Computed values

Cd4As2I3 (space group Pa-3) / DFT (r2SCAN) / energy of formation -0.5 eV/atom
ilmenite-type nickel titanate / r2SCAN+D3 (remark: with HSE06's ε∞) / highest phonon at Γ with LO-TO splitting 805 cm⁻¹
AlB2-type hafnium diboride / revPBE / lattice constant a 3.158 Å / lattice constant c 3.502 Å; vs lab value: a = 3.141 Å (hexagonal)
NaCl-type lutetium nitride / DFT (PBEsol) / lattice constant a 4.702 Å; vs lab value: a = 4.765 Å (rocksalt)
CaZn₂ (space group Imma) / vdW-DF3-opt2 / lattice constant a 4.516 Å / lattice constant b 7.265 Å / lattice constant c 7.487 Å; vs lab value: a = 4.591, b = 7.337, c = 7.667 Å (on the paper's own axes)
B2 TiRu / revPBE / lattice constant a 3.096 Å; vs lab value: a = 3.06 Å (CsCl type)
Eu (europium) (space group Im3̄m) / rVV10 / isotropic shear modulus 10.5 GPa / isotropic Young's modulus 26.5 GPa / isotropic Poisson's ratio 0.265 / elastic constant C11 23.5 GPa / elastic constant C12 16.4 GPa / elastic constant C13 16.4 GPa; vs lab value: Eu (bcc, Im-3m): shear modulus 7.8 GPa (300 K), Young's modulus 18.2 GPa, Poisson's ratio 0.152
skutterudite iridium triarsenide / revPBE / bulk modulus 124 GPa; vs lab value: bulk modulus 150 GPa (skutterudite)
L12 HfRh₃ / hybrid DFT (HSE06) / lattice constant a 3.904 Å; vs lab value: a = 3.916 Å (Cu3Au type)
Cs2MgGe3Se8 (space group P212121) / HSE06+D3 / volume 29 Å³/atom; vs lab value: volume 30.95 Å³/atom (293 K, diffraction)
downeyite (selenium dioxide) / BLYP / volume 18 Å³/atom; vs lab value: volume 14.65 Å³/atom (173 K, diffraction)
chalcopyrite zinc tin phosphide / DFT-LDA (remark: of the electrons alone, at long wavelengths) / refractive index 3.56 / birefringence 0.0114
Ti₂InC (space group P6₃/mmc) / vdW-DF-cx / energy of formation -0.8 eV/atom
calciotantite (CaTa₄O₁₁) / PBE+D3 / static permittivity 42; vs lab value: static permittivity 52.3 (along c, LCR meter)
chalcopyrite silver gallium sulfide (space group I4̄2d) / revPBE / static permittivity 11; vs lab value: static permittivity 8.41 (average over crystal directions)
rock-salt lead selenide / PBE0 (remark: of the electrons alone, at long wavelengths) / refractive index 3.93 / birefringence 0.000; vs lab value: refractive index 4.75 (at 10000 nm, 300 K)
Rb₂AgVS₄ (space group Fddd) / HSEsol / calculated band gap 2.4 eV
hexagonal diiron phosphide / vdW-DF-cx / volume 11 Å³/atom; vs lab value: volume 11.42 Å³/atom (85 K, diffraction)
hexagonal praseodymium(III) oxide / BEEF-vdW, with its ensemble's spread / energy of formation -3.3 eV/atom; vs lab value: formation enthalpy -1823.4 kJ/mol, or -3.7797 eV/atom (hexagonal, 298 K)
orthorhombic gadolinium manganite / r2SCANh / spin moment of Gd 6.87 μB / spin moment of Mn 3.30 μB
lacunar spinel GaNb₄S₈ / DFT (PBE) / spin moment of Nb 0.00 μB
RbTiO(PO4) (space group Pna21) / DFT (r2SCAN) / cohesive energy 5.72 eV per atom
BaMn₂P₂ (space group I4/mmm) / PBE0 / lattice constant a 4.097 Å / lattice constant c 13.190 Å; vs lab value: a = 4.037, c = 13.061 Å (diffraction)
MnGeO₃ (manganese metagermanate) (space group Pbca) / MS2 (remark: in its own antiferromagnetic order) / net moment 0.0 μB/atom
Fe2As (space group P4/nmm) / BLYP / energy of formation 0.1 eV/atom
Ca₁₂Al₁₄O₃₃ (C12A7) (space group I4̄) / r2SCAN+D4 (remark: the highest polar mode's) / TO phonon at Γ 939 cm⁻¹
CeN (cerium nitride) (space group Fm3̄m) / r2SCAN+D4 / spin moment of Ce 0.58 μB
Pb₅Ge₃O₁₁ (lead germanate) (space group P3) / vdW-DF-cx / volume 17 Å³/atom; vs lab value: volume 16.76 Å³/atom (diffraction)
gamma-cesium lead iodide, r2SCAN+rVV10 optimized structure / LC-ωPBE / calculated band gap 6.3 eV
MoOCl2 (space group C2/m) / DFT (r2SCAN) / spin moment of Mo 0.58 μB
delta-AuSn (space group P6₃/mmc) / PBE0 / volume 23 Å³/atom; vs lab value: volume 22.35 Å³/atom (diffraction)
C15 Laves phase CeIr₂ / DFT (r2SCAN) / lattice constant a 7.583 Å; vs lab value: a = 7.571 Å (C15 Cu2Mg type)